{"formula": "Bi2O2Se", "sg": "I4/mmm, tetragonal", "xc": "HSE06", "theoretical band gap Eg [eV]": 1.13}
{"formula": "Zn2In2GaGe", "sg": "P1", "case": "+0.8% biaxial strain in the (001) plane", "xc": "HISS+SOC", "theoretical band gap Eg [eV]": 0.00}
{"formula": "SbInF6", "sg": "R-3, rhombohedral", "case": "-2.25% biaxial strain in (0001), no Poisson relaxation", "xc": "HSE06", "remark": "doubtful: it relaxed to a cell whose proportions differ from the given one's by over 8%", "theoretical band gap Eg [eV]": 4.30}
{"formula": "hexagonal MoTe2", "case": "sheared by +6.75% between the [1-100] and [0001] axes", "measured": "MoTe2 (P63/mmc): band gap = 0.85 eV (ionic gate spectroscopy)", "xc": "HSE06", "theoretical band gap Eg [eV]": 1.17}
{"formula": "AlBaAsPO8", "sg": "P3m1, trigonal", "case": "sheared by +5.4% between the [1-100] and [0001] axes", "xc": "HSE06", "theoretical band gap Eg [eV]": 0.00}
{"formula": "Ge2Sn3ZnO6", "sg": "P4mm, tetragonal", "case": "under 2 GPa", "xc": "evGW@r2SCAN", "theoretical band gap Eg [eV]": 1.01}
{"formula": "ordered Si0.5Ge0.5", "sg": "P-4m2, tetragonal", "case": "(100) in-plane biaxial strain of +1%", "measured": "Si0.5Ge0.5 (alloy, amorphous): optical gap = 1.45 eV (film, hydrogenated a-Si,Ge:H, about 50 at.% Ge, glow discharge, Tauc plot)", "xc": "HSE06", "theoretical band gap Eg [eV]": 0.97}
{"formula": "PbCd3S3Se", "sg": "P4/mmm, tetragonal", "xc": "LAK", "theoretical band gap Eg [eV]": 0.00}
{"formula": "Al4Mg4CaSrN8", "sg": "P1, triclinic", "case": "(001) in-plane biaxial strain of +2.25%", "xc": "r2SCANh", "theoretical band gap Eg [eV]": 3.46}
{"formula": "La2Mo2C3", "sg": "C2/m", "xc": "LAK", "theoretical band gap Eg [eV]": 0.00}
{"formula": "Ga2HfFeMn", "sg": "I-4m2, tetragonal", "xc": "HSE06", "theoretical band gap Eg [eV]": 0.00}
{"formula": "HfPd7", "sg": "Fm-3m", "case": "at 1.5 GPa", "xc": "r2SCAN", "theoretical band gap Eg [eV]": 0.00}
{"formula": "TiSrN2O8", "sg": "C2/c, monoclinic", "case": "(100) in-plane biaxial strain of -3.6%", "xc": "TASK", "theoretical band gap Eg [eV]": 2.92}
{"formula": "cubic AlN", "sg": "F-43m, cubic", "case": "under 3 GPa", "measured": "AlN (zincblende, F-43m) at ambient pressure: band gap = 5.34 eV", "xc": "GW (G0W0 from HSE06)", "theoretical band gap Eg [eV]": 5.38}
{"formula": "CuPd4Pt3", "sg": "I4/mmm, tetragonal", "case": "under 15 GPa", "xc": "HSE06", "theoretical band gap Eg [eV]": 0.00}
{"formula": "β-O", "case": "under 0.5 GPa", "xc": "TPSSh", "theoretical band gap Eg [eV]": 3.12}